First-principles data

Compound & Space group & expt. & Method & Remark & Mean atomic volume [Å³/atom] \\
\hline
YCoO3 & R-3c & - & PBEsol & - & 10.0 \\
InAgTe2 & No. 113 & InAgTe2 (I-42d): volume 33.02 Å³/atom (diffraction) & PBE & - & 29.9 \\
YCoC2 & Amm2 & - & PET-OMat-S (machine-learned potential) & - & 12.0 \\
ordered Ba0.75Sr0.25SiN2 & No. 8 & - & PBEsol & - & 14.8 \\
BaCa2F6 & C2/m & - & LDA & - & 14.6 \\
ZnHgTe2 & Cm & - & r2SCAN & - & 31.8 \\
Cs3Sb2I9 & P-3m1 & volume 45.73 Å³/atom (diffraction) & PBE & - & 49.4 \\
Nb3Au & Pm-3n & volume 17.66 Å³/atom (diffraction) & PBEsol & - & 17.4 \\
ordered Ge0.7Sn0.3 & No. 44 & - & PBEsol & - & 26.1 \\
ordered Mg0.5Zn0.5O & No. 31 & - & PBE & - & 12.2 \\
tetragonal perovskite barium metatitanate & - & volume 12.86 Å³/atom (diffraction) & RPBE & - & 14.0 \\
NaAuPb & No. 69 & - & PBEsol & - & 24.0 \\
ordered CdSe0.5Te0.5 & No. 156 & - & Stillinger-Weber (force field) & - & 30.7 \\
CaCdCl4 & C2/m & - & PET-OMat-S+D3(BJ) (machine-learned potential) & - & 26.3 \\
BaH2 & Pnma & volume 18.54 Å³/atom (diffraction) & PET-MAD-S 1.6 (machine-learned potential) & - & 18.4 \\
SnGeHfSiO8 & No. 44 & - & r2SCAN & - & 10.4 \\
BeSnP2 & I-42d & - & r²SCAN+D3(BJ) & - & 19.6 \\
PtAu & No. 123 & - & PET-OMAD-S (machine-learned potential) & - & 15.9 \\
ordered Sn0.5Ge0.5O2 & No. 113 & - & MACE-MPA-0 (machine-learned potential) & - & 11.1 \\
Li8SO3 & No. 221 & - & PBEsol & - & 9.7 \\
Nb2MoSi6 & No. 21 & - & PBEsol & - & 14.0 \\
bismuth(III) bromide & No. 12 & volume 36.37 Å³/atom (diffraction) & SevenNet-0+D3(BJ) (machine-learned potential) & - & 34.7 \\
BaTiTe3 & P63/mmc & - & PBE & - & 32.5 \\
TiW2NbO8 & No. 47 & - & SevenNet-l3i5 (machine-learned potential) & doubtful: it relaxed to a cell whose proportions differ from the given one's by over 8% & 12.0 \\
Co & Fm-3m & volume 11.13 Å³/atom (diffraction) & PBEsol & - & 10.4 \\
ordered Hf0.25Ti0.5Zr0.25O2 & No. 89 & - & r2SCAN & - & 10.4 \\
hexagonal germanium(IV) oxide & - & volume 13.54 Å³/atom (298 K, diffraction) & optB88-vdW & - & 13.6 \\
SnGeS2 & Pmc21 & - & rVV10 & - & 24.0 \\
ordered Ba1.5Sr0.5HgBi2 & No. 8 & - & PBEsol & - & 37.6 \\
GaAl2P2N & No. 44 & - & PBEsol & - & 16.7 \\
CdSnCl4 & C2/m & - & LDA & - & 25.2 \\
PtCoO2 & No. 166 & - & LDA & - & 9.9 \\